formula	space group	system	experimental value	method	remark	computed bandgap [eV]
Ag5Hf	P4/mmm	-	-	HSE06 hybrid DFT	-	0.00
Ag2NiY3	P4/mmm	-	-	r2SCAN+rVV10	-	0.00
ordered ZnW0.5Mo0.5N2	P-6m2	-	-	B3LYP	-	1.37
PtSn4	Ccce	+2.25% shear strain between [010] and [001]	unstrained PtSn4 (orthorhombic PtSn4 type, Ccce): band gap 0 eV (metallic, no gap)	r2SCAN meta-GGA	-	0.00
F3Lu	P63/mmc	-	-	r2SCAN meta-GGA	doubtful: two programs disagree under PBEsol	8.44
S7SeSn3Ti	R3m	+1% uniaxial strain along [0001]	-	evGW@r2SCAN	-	1.63
CsCl-type InRh	Pm-3m	+1% biaxial strain in the (110) plane, other dimensions held	-	OFR2	-	0.00
ordered Ba2.5Sr0.5LaCd4	I4/mmm	-	-	r2SCAN meta-GGA	-	0.00
Bi2Mg4P2Pb	P4/mmm	-	-	DFT-LDA	-	0.00
CdPb3SSe3	Cm	-	-	HSE06 hybrid DFT	-	1.24
ordered Cs2CaCl2I0.5Br1.5	Amm2	-0.5% uniaxial strain along [010]	-	HSE06 hybrid DFT	-	5.47
O8Sr3Ta2	R-3m	-	-	revTPSS	-	4.26
SSe3SnZr	-	sheet, +2% uniaxial strain in its plane, at right angles to a shortest lattice vector, other dimensions held	-	HSE06 hybrid DFT	-	0.85
Pb2Cd2STe3	C2/m	-	-	r2SCAN meta-GGA	-	0.00
CuKS3U	Cmcm	-	-	HSE06 hybrid DFT	doubtful	2.17
MoTaS4	P-6m2	-	-	r2SCAN-L	-	0.00